When a Br atom occupying an I lattice site (Br_{I}) in BeAg₂I₄ (space group I4̄2m) (25% Br) is calculated with PBEsol, the computed widest gap in the density of states around E<sub>F</sub> is 2.342 eV and the computed E<sub>gap</sub> (HOMO-LUMO) is 2.342 eV.
When a substitutional molybdenum impurity at the gallium site (Mo<sub>Ga</sub>) in GaS (gallium monosulfide) (space group R-3m) (1-in-14 replacement) is calculated with HSE06+D3(BJ) (remark: doubtful), the computed widest gap in the density of states around E<sub>F</sub> is 1.178 eV. In the lab, GaS (3-layer polytype, R-3m) shows a band gap of 2.55 eV (film, room-temperature photoluminescence).
We ran TASK on Cs<sub>2</sub>NaTlF<sub>6</sub> (space group Fm-3m) and found that its computed widest gap in the density of states around E<sub>F</sub> is 5.271 eV and its computed E<sub>gap</sub> (HOMO-LUMO) is 5.271 eV.
We ran HSE06 on SrNi<sub>2</sub>TeO<sub>6</sub> (space group R3) and found that its computed widest gap in the density of states around E<sub>F</sub> is 3.559 eV, its computed E<sub>gap</sub> (HOMO-LUMO) is 3.559 eV and its max. atomic spin moment m<sub>s</sub> is 1.702 μB.
We ran vdW-DF on ordered ZnS<sub>0.25</sub>Se<sub>0.75</sub> (space group P-43m) and found that its computed widest gap in the density of states around E<sub>F</sub> is 1.800 eV and its computed E<sub>gap</sub> (HOMO-LUMO) is 1.800 eV.
We ran PBEsol+U on a substitutional tantalum impurity at the copper site (Ta<sub>Cu</sub>) in CuBC<sub>4</sub>N<sub>4</sub> (copper(I) tetracyanoborate) (space group P-43m) (1-in-4 replacement) and found that its computed widest gap in the density of states around E<sub>F</sub> is 2.156 eV and its computed E<sub>gap</sub> (HOMO-LUMO) is 0.774 eV.
We ran TASK on a substitutional platinum impurity at the silver site (Pt<sub>Ag</sub>) (10-fold site) in SrAgO<sub>2</sub> (space group C2/m) (1-in-6 replacement) and found that its computed widest gap in the density of states around E<sub>F</sub> is 1.501 eV and its computed E<sub>gap</sub> (HOMO-LUMO) is 0.268 eV.
When a substitutional indium impurity at the yttrium site (In<sub>Y</sub>) in Y<sub>2</sub>MnS<sub>4</sub> (space group I4<sub>1</sub>/amd) (1-in-8 replacement) is calculated with DD-r²SCANH, the computed widest gap in the density of states around E<sub>F</sub> is 2.624 eV, the computed E<sub>gap</sub> (HOMO-LUMO) is 2.624 eV, the net spin magnetisation per cell is 20 μB and the max. atomic spin moment m<sub>s</sub> is 4.516 μB.
When a substitutional titanium impurity at the tantalum site (Ti<sub>Ta</sub>) (site 1 of 2) in Ta<sub>2</sub>NbVO<sub>10</sub> (space group Amm2) (1-in-4 replacement) is calculated with DD-RSH-CAM, the computed widest gap in the density of states around E<sub>F</sub> is 2.450 eV, the computed E<sub>gap</sub> (HOMO-LUMO) is 0.000 eV, the net spin magnetisation per cell is 1 μB and the max. atomic spin moment m<sub>s</sub> is 0.401 μB.
We ran HSE06 on Ru substituting for Ga in rhombohedral LaGaO3 (space group R-3c) (1 in 8) (remark: doubtful) and found that its computed widest gap in the density of states around E<sub>F</sub> is 2.215 eV. As measured, undoped LaGaO3 (Pnma) has a band gap of 4.4 eV.
We ran PBEsol+U on a substitutional phosphorus impurity at the oxygen site (P<sub>O</sub>) (2-fold site) in indium orthovanadate-V (x_P = 12.5%) and found that its computed widest gap in the density of states around E<sub>F</sub> is 0.621 eV and its computed E<sub>gap</sub> (HOMO-LUMO) is 0.487 eV.
We ran r²SCAN+rVV10 on Al substituting for V in CaV2O5 (space group Pmmn) (1 in 8) and found that its computed widest gap in the density of states around E<sub>F</sub> is 1.068 eV and its computed E<sub>gap</sub> (HOMO-LUMO) is 0.417 eV.
When a substitutional barium impurity at the potassium site (Ba<sub>K</sub>) (12-fold site) in K<sub>3</sub>ScV<sub>2</sub>O<sub>8</sub> (space group P-3m1) (x_Ba = 16.7%) is calculated with r²SCAN+rVV10, the computed widest gap in the density of states around E<sub>F</sub> is 3.410 eV and the computed E<sub>gap</sub> (HOMO-LUMO) is 0.000 eV.
When a neutral indium self-interstitial (In<sub>i</sub>) in ordered In<sub>0.75</sub>Ga<sub>0.25</sub>P (space group I-42m) (calculated in a cell of 32 atoms) is calculated with r²SCAN+SOC, the computed widest gap in the density of states around E<sub>F</sub> is 0.725 eV and the computed E<sub>gap</sub> (HOMO-LUMO) is 0.000 eV. Measurements on In0.75Ga0.25P (P63mc) find a band gap of 1.6 eV (nanostructure, 10 K, photoluminescence assigned to band-to-band emission).
We ran revM11 on a substitutional gadolinium impurity at the niobium site (Gd<sub>Nb</sub>) in Mg<sub>3</sub>Nb<sub>6</sub>O<sub>11</sub> (space group P-3m1) (1-in-12 replacement) and found that its computed widest gap in the density of states around E<sub>F</sub> is 0.243 eV and its computed E<sub>gap</sub> (HOMO-LUMO) is 0.000 eV.
When a neutral Zn-on-Cr antisite in Zn2Cr3AlSe8 (space group R-3m) (28-atom cell) is calculated with HSE06, the computed widest gap in the density of states around E<sub>F</sub> is 1.156 eV, the computed E<sub>gap</sub> (HOMO-LUMO) is 0.000 eV, the net spin magnetisation per cell is 14 μB and the max. atomic spin moment m<sub>s</sub> is 3.162 μB.
We ran r²SCAN50+SOC on a substitutional nitrogen impurity at the phosphorus site (N<sub>P</sub>) (site 3 of 4) in In<sub>7</sub>P<sub>4</sub>As<sub>2</sub>Sb (space group Cm) (1-in-12 replacement) and found that its computed widest gap in the density of states around E<sub>F</sub> is 1.394 eV and its computed E<sub>gap</sub> (HOMO-LUMO) is 1.394 eV.
When a substitutional zirconium impurity at the niobium site (Zr<sub>Nb</sub>) in NbI<sub>5</sub> (niobium(V) iodide) (space group P2<sub>1</sub>/c) (x_Zr = 12.5%) is calculated with HSE06+D3(BJ), the computed widest gap in the density of states around E<sub>F</sub> is 0.986 eV and the computed E<sub>gap</sub> (HOMO-LUMO) is 0.000 eV. In experiments on undoped NbI5 (phase not stated), the band gap is 1.0 eV.
When CaTiO<sub>3</sub> (calcium titanium trioxide) (space group Imma) is calculated with WC, the computed widest gap in the density of states around E<sub>F</sub> is 2.195 eV and the computed E<sub>gap</sub> (HOMO-LUMO) is 2.195 eV. Measurements on CaTiO3 (perovskite) find a band gap of 3.5 eV (approximate value).
We ran r²SCAN+rVV10 on a neutral yttrium vacancy defect (Vac<sub>Y</sub>) in Cs<sub>2</sub>LiYI<sub>6</sub> (space group Fm-3m) (calculated in a cell of 40 atoms) (remark: doubtful: the moment doesn't fit the electron count, so bands are partly filled on this k-mesh) and found that its computed widest gap in the density of states around E<sub>F</sub> is 3.320 eV and its computed E<sub>gap</sub> (HOMO-LUMO) is 0.000 eV.
When a substitutional zirconium impurity at the titanium site (Zr<sub>Ti</sub>) in Ruddlesden–Popper Sr<sub>3</sub>Ti<sub>2</sub>O<sub>7</sub> (1-in-8 replacement) is calculated with HSE06, the computed widest gap in the density of states around E<sub>F</sub> is 3.450 eV and the computed E<sub>gap</sub> (HOMO-LUMO) is 3.450 eV. Experimentally, undoped Sr3Ti2O7 (I4/mmm) has a band gap of 3.14 eV (powder, UV-visible diffuse reflectance).
We ran HSE06+D3(BJ) on ZrS<sub>2</sub>I<sub>2</sub> (space group C2/m) and found that its computed widest gap in the density of states around E<sub>F</sub> is 2.199 eV and its computed E<sub>gap</sub> (HOMO-LUMO) is 2.199 eV.
We ran SCAN0 on a substitutional tellurium impurity at the tungsten site (Te<sub>W</sub>) in 2H-tungsten(IV) sulfide (1-in-8 replacement) (remark: doubtful) and found that its computed widest gap in the density of states around E<sub>F</sub> is 1.023 eV and its computed E<sub>gap</sub> (HOMO-LUMO) is 1.023 eV. In the lab, undoped WS2 (P63/mmc) shows a band gap of 1.4 eV (bulk, indirect).
We ran r²SCAN on a substitutional ruthenium impurity at the rhodium site (Ru<sub>Rh</sub>) in KRhTe<sub>2</sub> (space group P-3m1) (1-in-9 replacement) and found that its computed widest gap in the density of states around E<sub>F</sub> is 0.595 eV and its computed E<sub>gap</sub> (HOMO-LUMO) is 0.000 eV.